Calculated properties

| Compound | Symmetry | Case | Theory | Remark | Result | experiment |
|---|---|---|---|---|---|---|
| orthorhombic In₃Al₂As₂P₃ | #44 | - | DFT (r2SCAN) | - | lowest optical-branch frequency at the BZ center (negative for an imaginary mode) 48.92 1/cm; orientation-averaged phonon thermal conductivity at 300 K 18.40 W/m·K; average lattice thermal conductivity of the isotopically pure crystal at 300 K 18.42 W/m·K | - |
| tetragonal HgHfPd | #129 | in the unit cell of MgHfPd | DFT (r2SCAN) | without LO-TO splitting | ω_max(Γ) 180 1/cm | - |
| rhombohedral ordered Mg₀.₆Hg₀.₄Te | #160 | under 4 GPa pressure | DFT (r2SCAN) | without LO-TO splitting | ω_max(Γ) 298 1/cm | - |
| cubic AcSCl | #216 | (111) biaxial strain, ε = +1% | BEEF-vdW | - | V/N 30.0 Å³/atom | - |
| orthorhombic SrPtBi₂ | #65 | - | hybrid DFT (HSE06) | - | θD from elastic constants 146.9 K | SrPtBi2 (orthorhombic LuNiSn2-type, Pnma): Debye temperature = 173 K (ceramic, calorimetric, low-temperature heat capacity) |
| tetragonal Cd₄AsPAt₂ | #82 | - | hybrid DFT (HSE06) | - | ΔEf -0.49 eV per atom | - |
| hexagonal NaVCl₃ | #194 | - | DFT (PBEsol) | not the ground state; doubtful: it relaxed to a cell whose proportions differ from the given one's by over 8% | magnetic moment per atom 0.48 μB per atom | - |
| polar orthorhombic ZrO₂ | - | (010) biaxial strain, ε = -1% | DFT (r2SCAN) | - | maximum distance from O to its first-shell neighbors 2.254 Å; perpendicular strain ε⊥ along the (010) normal 0.691 % | - |
| orthorhombic HfTa₂Ge₂Si₄ | #21 | - | DFT (PBEsol) | - | electrical resistivity at 300 K 16.0 μΩ·cm | - |
| rhombohedral Al₂AuZn₃ | #166 | - | DFT (r2SCAN) | - | ΔEf 0.05 eV per atom | - |
| triclinic InSeH | #1 | - | HSE06+D3(BJ) | - | theoretical min. direct gap 2.397 eV | - |
| rhombohedral In₄Ga₃P₃As₄ | #160 | - | DFT (r2SCAN) | - | ΔEf -0.39 eV per atom | - |
| trigonal CsK₂I₃ | #164 | - | DFT (LDA) | - | me* 0.32 m_0 | - |
| monoclinic CdAlSiN₃ | #4 | +3% (100) biaxial strain, out-of-plane dimension fixed | SevenNet-0 (machine-learned potential) | - | strain energy 26.27 meV atom⁻¹; mean in-plane stress (negative in compression) 11.35 GPa | - |
| tetragonal V₃Cu₂ | #139 | under 3 GPa pressure | DFT (r2SCAN) | - | theoretical E_gap 0.00 eV | - |
| orthorhombic Ir₂Pt | #71 | - | hybrid DFT (HSE06) | doubtful: it includes the strain energy of another functional's geometry | ΔEf 0.07 eV per atom | - |
| cubic TaNb₂ | #227 | - | TPSS | - | D(E) averaged from about 0.4 eV below to about 0.4 eV above EF 0.933 states/eV per atom | - |
| tetragonal VCo₃Al₂ | #123 | in the unit cell of ZrCo₃Al₂ | DFT (r2SCAN) | - | magnetic moment per atom 0.42 μB per atom | - |
| monoclinic CsTlLi₂Sn₂S₄ | #8 | - | DFT (PBEsol) | - | V/N 26.0 Å³/atom | - |
| Pb3Si3Ge2 | Pmm2 | - | PET-MAD-S 1.6 (machine-learned potential) | - | G_VRH 22.99 GPa; aggregate Young's modulus Y (VRH) 60.36 GPa; maximum zone-centre phonon frequency ω_max of the modelled cell 352.2 1/cm; formation energy referenced to the Pmm2 phases of Pb₃Ge₅ and Pb₃Si₅ 19.96 meV atom⁻¹; Voigt-Reuss-Hill Poisson ratio ν_VRH 0.313; aggregate compressional wave velocity VP 3.657 km s⁻¹ | - |
| tetragonal Ca₂AlBiO₆ | #87 | - | hybrid DFT (HSE06) | - | V/N 11.7 Å³/atom | - |
| tetragonal FeCu₂Al₄ | #139 | - | HSE03 | - | V/N 13.8 Å³/atom | - |
| tetragonal LuNi₂B₂C | #139 | +1.5% axial strain in the [001] direction | PET-MAD-S 1.6 (machine-learned potential) | - | V/N 10.5 Å³/atom | - |
| AgMnAlTe3 | Cm | - | TM | not the ground state | theoretical E_gap 0.61 eV | - |
| KInTe2 | I-4m2 | - | TPSS | - | V/N 37.5 Å³/atom | KInTe2 (I4/mcm): volume = 33.78 Å³/atom (296 K, diffraction) |
| rhombohedral Sr₂CoCu | #160 | - | DFT (PBEsol) | - | ΔEf 0.15 eV per atom | - |
| tetragonal LaCoAl₅ | #123 | under 6 GPa pressure | hybrid DFT (HSE06) | - | theoretical E_gap 0.00 eV | - |
| rhombohedral NaRb₂TlF₆ | #148 | - | DFT (PBEsol) | without LO-TO splitting | ω_max(Γ) 463 1/cm | - |
| PdAuSn2 | P-3m1 | - | rMS-RPBEl | doubtful: it includes the strain energy of another functional's geometry | ΔEf -0.42 eV per atom | - |
| Si5C | P3m1 | at 2 GPa | DFT (r2SCAN) | - | D(E) averaged from about 0.2 eV below to about 0.2 eV above EF 0.079 states/eV per atom | - |
| Ca2MgN2 | C2/m | +1% biaxial strain in the (001) plane | hybrid DFT (HSE06) | - | length of lattice vector a 11.59 Å; lattice constant b 4.863 Å; lattice parameter c 7.377 Å; density ρ 2.479 g/cm^3; mean distance to the closest neighbouring atom 2.167 Å; shortest Ca–neighbor distance in the first coordination shell 2.337 Å | - |
| orthorhombic SnCd₆S₃Te₄ | #44 | - | DFT (PBEsol) | - | ΔEf -0.35 eV per atom | - |